First-principles data

formula  symmetry  case  functional  remark  result  lab value
trigonal Te  -  neutral V_Te, 27-site supercell, all Δμ = 0 relative to the elemental phases  PBE  doubtful  ΔE_f 0.74 eV  Te (P3121): vacancy formation energy = 0.8 eV (single crystal, approximate, from quenched-in acceptor concentration attributed to vacancies, quenching)
indium aluminum oxide (InAlO₃)  R3c  (112̄0) surface, film 7.8 angstroms in thickness  PBE  -  ionisation energy 6.53 eV  -
indium gallium phosphide (InGaP₂)  Pmn2₁  (100) surface, film 6.0 angstroms in thickness  PET-OMat-S+D3(BJ) (machine-learned potential)  -  surface energy γ 0.92 J m⁻²  -
intermetallic NbNiAl₂(100)  I4̄m2  film 7.6 angstroms in thickness  PBE  -  density of electronic states g(E) within roughly 0.2 eV on either side of the Fermi level 0.901 states/eV per atom  -
magnesium calcium zinc chloride (Mg₄CaZnCl₁₂)  -  two-dimensional (2D) nanosheet  PBE+D3(BJ)  doubtful: it includes the strain energy of another functional's geometry  enthalpy of mixing from the two-dimensional end members Mg₂CaCl₆ and Mg₂ZnCl₆ of the same structure type 4.669 meV/atom  -
copper chromium oxide (CuCrO₂)  C2/m  neutral Cr_Cu, 32-atom supercell  PBEsol  -  average nearest-neighbor outward relaxation at the defect site 0.062 Å; largest displacement magnitude among host-lattice atoms 0.071 Å  -
NbWTe4  Cm  sheet, 2 layers  PBE+D3(BJ)  -  average nearest-neighbor distance 2.728 Å; vertical distance between the top and bottom atoms 10.54 Å; average layer spacing d_avg 6.711 Å  -
CaF2-type CoSi₂  -  Au_Co, 1 out of 8  PBEsol  -  ΔE_sub 1.96 eV  -
PdAuCu2Sn2  I4mm  -  PBE  -  cell parameter a 4.006 Å; lattice parameter c 13.41 Å; crystallographic density D_x 10.31 g/cc; average nearest-neighbor distance 2.696 Å; shortest nearest-neighbor distance 2.650 Å  -
WSSe  Imm2  -  PBE+D3(BJ)  -  calculated direct band gap 1.369 eV  WSSe (alloy, P63/mmc): optical gap = 1.77 eV (1 layer, micro-photoluminescence peak)
HgGeN₂  P3m1  -  PBEsol  -  density of electronic states g(E) within roughly 0.4 eV on either side of the Fermi level 0.167 states/eV per atom  -
Na₃LiAgCl₃Br₂  Imm2  -  PBEsol  -  cell parameter a 3.967 Å; unit-cell parameter b 5.608 Å; lattice parameter c 19.70 Å; crystallographic density D_x 3.409 g/cc; average nearest-neighbor distance 2.747 Å; shortest nearest-neighbor distance 2.680 Å  -
TlGaSSe  -  two-dimensional (2D) nanosheet  PBE  doubtful  EA 4.85 eV  -
intermetallic CoPd(101̄0)  R3̄m  film 3.9 angstroms in thickness  PBE  -  average nearest-neighbor distance 2.496 Å; height difference between the highest and lowest nuclei in the film 2.923 Å; shortest nearest-neighbor distance 2.341 Å  -
Ga₂AsSb  P3m1  -  r²SCAN  -  cell volume per atom 25.8 Å^3/atom  -
wurtzite GaSb(112̄0)  P6₃mc  film 10.7 angstroms in thickness  PBE+D3  -  ionisation energy 4.59 eV  GaSb (F-43m): ionisation energy = 4.91 eV
gallium aluminum phosphide (Ga₂AlP₃)  P3m1  (112̄0) surface, film 3.9 angstroms in thickness  LDA  -  ionisation energy 5.84 eV  -
Mg₃SSeTe(112̄0)  P3m1  film 4.3 angstroms in thickness  r²SCAN  -  ionisation energy 6.42 eV  -
CuInP2Se6  P-31c  sheet, 2 layers  SevenNet-l3i5+D3(BJ) (machine-learned potential)  -  cleavage energy E_cl 0.32 J m⁻²  -
vanadium oxide (VO₂)  -  slab model of the (100) surface, ~11 Å thick  vdW-DF-C09  -  calculated VBM–CBM gap 0.00 eV  -
BiSbTe₃  P2/m  two-dimensional (2D) nanosheet, layer count 2  PBE+D3  -  EA 4.36 eV  -
indium gallium antimonide (InGaSb₂)  P3m1  (112̄0) surface, film 6.8 angstroms in thickness  HSE06  -  EA 4.19 eV  -
CuPt-ordered GaAlAs₂(112̄0)  -  film 10.0 angstroms in thickness  HSE06@PBE  -  calculated VBM–CBM gap 1.35 eV  -
magnesium calcium chloride (Mg₂CaCl₆)  C2/m  two-dimensional (2D) nanosheet, layer count 1  PBE+D3(BJ)  -  calculated VBM–CBM gap 5.56 eV  -
indium nitride (InN)  -  slab model of the (110) surface, ~11 Å thick  PBEsol  -  ionisation energy 5.30 eV  -
tantalum tungsten molybdenum nitride (TaWMoN₃)  P3m1  substitutional vanadium on the W site, 1 out of 4  PBEsol  -  cell parameter a 2.871 Å; lattice parameter c 8.496 Å; ⟨d⟩ from the doped site to its 6 NNs 2.142 Å; ΔV_atom/V_atom -1.296 %  -
InGaO3  P1  Hg substituting for Ga (4-fold site), 1 in 6  PBE  -  ΔE_sub 5.25 eV  -
HfWFe4  P63mc  -  r²SCAN  -  total magnetic moment per atom 1.36 Bohr magnetons per atom  -
copper zinc lead sulfide (Cu₂ZnPbS₄)  I4̄  -  PBEsol  doubtful: the average over energy may be far from the value at the Fermi level itself, and can even change the other way  density of electronic states g(E) within roughly 0.4 eV on either side of the Fermi level 0.345 states/eV per atom  -
InAlN2  P3m1  -  PBEsol  -  calculated largest energy gap near the Fermi level 0.632 eV; calculated highest occupied to lowest unoccupied eigenvalue gap 0.632 eV  Al0.5In0.5N (alloy, wurtzite, P63mc): optical gap = 2.56 eV (film, sputtered on sapphire, degenerate n-type 10^20-10^21 cm-3, Burstein-Moss shifted)
rock-salt NaCl  Fm-3m  (110) surface, 16.1 Å film  PBE  -  EA 1.95 eV  NaCl (Fm-3m): electron affinity = 0.5 eV (single crystal, from Ag vacuum threshold minus Ag contact barrier, internal photoemission threshold)
orthorhombic perovskite CaRuO₃(100)  -  film 5.5 angstroms in thickness  PBEsol  -  density of electronic states g(E) within roughly 0.2 eV on either side of the Fermi level 0.651 states/eV per atom  -